crystal & symmetry & system & theory & remark & result & expt. \\
\hline
GeBi2Te4 & - & two-dimensional structure & GGA-PBE & - & unit-cell edge length a 4.336 Å; average nearest-neighbor distance 3.037 Å; vertical distance between the top and bottom atoms 11.33 Å; d_min(Ge–first shell) 2.856 Å; distance from Ge to its farthest first-shell neighbor 2.856 Å & - \\
W2Mo2SSe7 & Pm & (001) plane strained biaxially by +1.5% & r2SCAN+D3(BJ) & - & V/N 20.7 Å^3/atom & - \\
Y2GeSiO7 & Cm & - & DFT-LDA & - & computed direct band gap 4.335 eV & - \\
GST124 (GeSb2Te4) & - & two-dimensional structure & HSE06@PBE & doubtful & ionization energy 4.71 eV & - \\
Pb3ZrTi2O9 & Cmm2 & under an applied pressure of 7.5 GPa & r2SCAN+rVV10 & - & V/N 12.6 Å^3/atom & - \\
BaSrZr2O6 & Fm-3m & - & WC & - & m_e* 0.47 m0 & - \\
Sn2NS & P4/mmm & - & rSCAN & doubtful & average electron speed at the Fermi level 5.175 10⁵ m/s & - \\
barium disilicide (BaSi2) & P6/mmm & - & PBE+D3 & - & V/N 24.5 Å^3/atom & volume = 26.87 Å³/atom (diffraction) \\
magnesium hydride (MgH2) & Pnma & - & r²SCAN & - & density 1.804 g/cm^3; average nearest-neighbor distance 1.978 Å; unit-cell edge length a 5.224 Å; unit-cell parameter b 3.108 Å; cell length c 5.968 Å; minimum Mg–neighbor distance d_min 1.968 Å & MgH2 (P42/mnm): density = 1.4 g/cm³ \\
Pt2Ge & Pnma & on the lattice of Co2Ge & LDA (VWN) & - & computed E_gap 0.00 eV & - \\
WGeSi & I4mm & biaxially strained by +3% in the (001) plane, cell otherwise fixed & SCAN & - & computed E_gap 0.00 eV & - \\
RbScSiO4 & P63 & - & MACE-MPA-0 (machine-learned potential) & - & C44 19.31 GPa; Poisson's ratio (Hill) 0.250; longitudinal acoustic velocity (polycrystalline average) 4.863 km/s; polycrystalline shear wave velocity 2.807 km/s; elastic Debye temperature θ_D 352.9 K & - \\
LaScB2S6 & R-3 & lattice parameters set to LuScB2S6 values & GGA-PBEsol & - & hole effective mass (harmonic mean over directions) 0.602 m0 & - \\
Ga5SbAs4 & R3m & - & DFT-LDA & - & V/N 23.7 Å^3/atom & - \\
collapsed tetragonal LaFe2As2 & - & - & AM05 & - & density of states within about 0.2 eV of the Fermi energy 0.712 states/eV per atom & - \\
ZnIn6SiN8 & P3m1 & - & GGA-PBE & - & ΔE_f -0.05 eV/atom & - \\
CdZnS2 & P-4m2 & on the lattice of CdZnSe2 & GGA-PBE & - & computed E_gap 0.93 eV & - \\
PdPt3Te4 & Cm & (010) plane strained biaxially by -1% & PBE+D3(BJ) & - & V/N 22.0 Å^3/atom & - \\
GeSi6C & Pm & biaxially strained by +3% in the (010) plane, cell otherwise fixed & DFT-LDA & doubtful & density of states within about 0.2 eV of the Fermi energy 0.093 states/eV per atom & - \\
BaSrNbPbO6 & Pmmm & - & DFT-LDA & doubtful: it includes the strain energy of another functional's geometry & ΔE_f -2.67 eV/atom & - \\
MoSSe & P-3m1 & - & DFT-LDA & - & V/N 18.2 Å^3/atom & - \\
Sr2TiSnO6 & P4/mmm & - & GGA-PBE & - & ΔE_f -2.66 eV/atom & - \\
LiMgPt4 & P-6 & - & SevenNet-0 (machine-learned potential) & - & ΔE_f -0.55 eV/atom & - \\
cubic perovskite KNiF3 & Pm-3m & - & GGA-PBE & - & maximum spin magnetic moment on a single atom 1.575 Bohr magnetons & ordered moment = 2.2 μB (cubic, for Ni, 4.2 K) \\